Formula; Symmetry; Case; Method; Remark; Result; experimental value
monoclinic Ca2Si2As3Br3; Cm; -; PBEsol; -; volume per atom 26.8 Å³ per atom; -
orthorhombic disilver sulfide (Ag2S); Cmcm; (100) surface, 7.0 Å film; PBEsol; -; ionization potential 5.01 eV; -
rhombohedral Sn4As3; R-3m; (10-11) surface, 3.5 Å film; PBE; -; workfunction 4.22 eV; -
tetragonal silicon(IV) oxide (SiO2); I-4; -; SevenNet-l3i5 (machine-learned potential); -; volume per atom 16.7 Å³ per atom; SiO2 (P3221): volume 12.56 Å³/atom (diffraction)
rhombohedral ZnAl; R-3m; point defect Si_{Al}, 1 in 16; PBE; -; ΔE_sub 0.61 eV; -
tetragonal ordered Al0.5Ga0.5P; P-4m2; -; PBE; -; "highest zone-center phonon frequency of the computed cell 423.4 cm^-1; mixing energy relative to AlP and GaP in the F-43m structure 3.082 meV per atom"; -
monoclinic PtNiGe2; P21/m; -; PBE; doubtful: it includes the strain energy of another functional's geometry; formation enthalpy -0.38 eV per atom; -
trigonal YScInN3; P3m1; point defect Ti_{Sc}, 1 in 4; PBEsol; -; ΔE_sub 1.09 eV; -